## HgZnTe<sub>2</sub> [P-4m2]
LDA results
calculated bandgap energy: 0.00 eV

## Ba<sub>2</sub>AlAu [P3m1]
SG4 results
DOS near E<sub>F</sub> (about ±0.2 eV): 1.129 states/eV per atom
⟨v<sub>F</sub>⟩: 2.548 10⁵ m/s
direction-averaged ω<sub>p</sub>: 2.579 eV
ω<sub>p</sub> (basal plane): 2.719 eV
Drude plasma energy ħω_p along the c axis: 2.275 eV
ρ<sub>0λ</sub> averaged over transport directions: 22.56 10⁻¹⁶ Ω m²

## Cs<sub>2</sub>HgPbS<sub>4</sub> [C2]
r²SCAN results
volumetric mass density: 4.957 g/cm³
average nearest-neighbor distance: 2.700 angstrom
unit-cell edge length a: 10.80 angstrom
unit-cell edge length b: 8.864 angstrom
lattice parameter c: 7.580 angstrom
lattice parameter β (conventional cell): 132.2 °

## LiGaSi [P63/mmc]
PBEsol results
average volume per atom: 17.9 Å³ per atom
experiment: LiGaSi (F-43m): volume = 18.83 Å³/atom (diffraction)

## Sn<sub>7</sub>C [Pmm2]
r²SCAN results
volumetric mass density: 5.912 g/cm³
average nearest-neighbor distance: 2.530 angstrom
unit-cell edge length a: 4.345 angstrom
unit-cell edge length b: 8.801 angstrom
lattice parameter c: 6.192 angstrom
average Sn-site bond length (first coordination sphere): 2.727 angstrom

## GaB<sub>3</sub>N<sub>4</sub> [P-43m]
PBEsol+D4 results
average volume per atom: 7.1 Å³ per atom

## SrCdAsI [R-3m]
HSE06+D3(BJ) results
elastic stiffness constant C<sub>13</sub>: 15.33 GPa
elastic stiffness constant C<sub>33</sub>: 41.68 GPa
elastic stiffness constant C<sub>44</sub>: 12.36 GPa
Poisson's ratio (Voigt–Reuss–Hill average): 0.263

## BaSrZn [P4/mmm]
r²SCAN results
ρλ along the c-axis: 29.80 10⁻¹⁶ Ω m²